DFT-HSE06 gives Sc3Au2Al4 in C2/m a heat of formation of -0.70 eV atom⁻¹.
r²SCAN+D3(BJ) gives Hf₂TiTe₆ in C2/m (biaxially strained by -2% in the (100) plane) a lattice parameter a of 18.09 Å, a b-axis lattice constant of 3.820 Å, a unit-cell parameter c of 8.111 Å, a crystallographic density Dx of 7.272 g/cc, a mean nearest-neighbor separation of 2.816 Å and a smallest first-neighbour distance of titanium of 2.782 Å.
SevenNet-l3i5 (machine-learned potential) predicts that CaGa₂Sb in P4/mmm has a bulk modulus of 43 GPa.
DFT-PBEsol predicts that SrCaMg₄O₆ in C2/m (biaxially strained by +1% in the (001) plane) has a volume of 11.9 A^3/atom.
DFT-r2SCAN predicts that Pd₃Au₂Al in Cmmm (biaxially strained by -2% in the (001) plane) has a maximum first-shell bond length around palladium of 3.284 Å and an out-of-plane strain ε⊥ for the (001) orientation of 3.275 %.
DFT-PBEsol predicts that BaMn2As2 in I4/mmm (-2% biaxial strain in the (100) plane) has a magnetic moment per atom of 0.00 μ_B/atom.
DFT-PBEsol gives KOsBr₆ in R-3m (pressure: 1 GPa) a magnetic moment per atom of 0.36 μ_B/atom.
GW (G0W0 from HSE06) gives cubic KMnCl₃ ((111) in-plane biaxial strain of -3%, no out-of-plane cell relaxation) a calculated electronic band gap of 6.89 eV.
DFT-PBEsol gives Cd₂Mg₂Se₃Te in P3m1 a heat of formation of -0.81 eV atom⁻¹.
DFT (LDA) gives Li₅PS in P4/mmm an electron effective mass of 0.52 m_e.
evGW0@PBEsol predicts that InGa₃Al₂N₆ in C222 (biaxially strained by -2% in the (001) plane) has a calculated electronic band gap of 3.06 eV.
DFT-r2SCAN gives Ti₄SnSiC₂ in P-6m2 (under uniaxial strain of -0.5% in the [11-20] direction) a volume of 13.8 A^3/atom.
DFT-r2SCAN gives Cu₂SiTe₃ in Imm2 a density of states within about 0.2 eV of the Fermi energy of 0.116 states/eV per atom, a GH of 27.69 GPa, an E_Hill of 71.74 GPa, a Hill-averaged Poisson ratio of 0.295, a polycrystalline longitudinal sound velocity of 4.081 km s⁻¹ and a polycrystalline transverse sound velocity of 2.200 km s⁻¹.
DFT-HSE06 gives Cs₂CdF₄ in I4/mmm (with the lattice vectors of Cs₂MnF₄) a GH of 16.17 GPa, an E_Hill of 43.85 GPa, a C11 of 97.91 GPa, a C12 of 33.84 GPa, a C13 of 30.94 GPa and a C33 of 73.57 GPa.
DFT-r2SCAN gives Ca₂MnS₃ in C2/m (pressure: 6 GPa) an electron effective mass of 0.50 m_e.
PET-OMat-S (machine-learned potential) predicts that Y₄AuAl₃ in Pmm2 has a heat of formation of -0.54 eV atom⁻¹.
DFT-PBEsol predicts that Ti3Sn in Pm-3m (on the lattice of Sc3Sn) has a density of states within about 0.2 eV of the Fermi energy of 1.834 states/eV per atom, an average band velocity magnitude at EF of 1.598 10⁵ m/s and a maximum spin magnetic moment on a single atom of 0.000 Bohr magnetons.
DFT-HSE06 gives alpha-PbO2-type GeO₂ a calculated lowest direct band-gap energy E_dir of 4.101 eV. When GeO2 (rutile, P42/mnm) is measured, the optical gap is 5.35 eV (direct-allowed transition).
DFT-r2SCAN predicts that NbMoCr₃C₂ in Cm (under uniaxial strain of -1% in the [001] direction) has a strain energy of 0.614 meV/atom and a uniaxial tensile stress (negative in compression) of -1.641 GPa.
rVV10 gives La4Al3In in C2/m a density of states within about 0.2 eV of the Fermi energy of 0.589 states/eV per atom.
HSE06+D3(BJ) predicts that La₃InTe₆ in R3m has a calculated electronic band gap of 0.97 eV.
DFT-PBEsol gives Zr₃VTa₆Si₈ in P1 a volume of 15.9 A^3/atom.
DFT (LDA) predicts that RbMg4As3 in P4/mmm has a volume of 24.8 A^3/atom.
DFT-HSE06 predicts that Sr₂YScAu₄Zn₄ in C2/m has a volume of 22.7 A^3/atom.
SG4 predicts that AgGaSTe in P3m1 has a density of states within about 0.2 eV of the Fermi energy of 0.604 states/eV per atom.
DFT-r2SCAN predicts that K₂MoO₄ in Fd-3m has a volume of 17.5 A^3/atom. Experiment gives K2MoO4 (C2/m) a volume of 18.21 Å³/atom (diffraction).
PET-OMat-S (machine-learned potential) gives TaIr2Al5 in I4/mmm a wavenumber of the lowest-lying optical phonon at the Brillouin zone centre (negative if imaginary) of 91.42 cm-1.
DFT-PBEsol predicts that Cu₃TlS₆ in Cmmm has a density of states within about 0.2 eV of the Fermi energy of 0.746 states/eV per atom.
DFT-PBEsol gives Ca₂GeS₃ in C2/c a calculated lowest direct band-gap energy E_dir of 1.991 eV.
WC gives LiS in Fm-3m (remark: doubtful: it includes the strain energy of another functional's geometry) a heat of formation of -0.57 eV atom⁻¹.
DFT-HSE06 predicts that PbCdSe2 in P3m1 (at 2 GPa) has a calculated electronic band gap of 1.44 eV.
PBEsol+DMFT predicts that MnFeCo4Ga2 in P4/mmm has a largest local d moment surviving at long times in the paramagnet of 3.302 Bohr magnetons and a max. instantaneous d moment of 3.511 Bohr magnetons.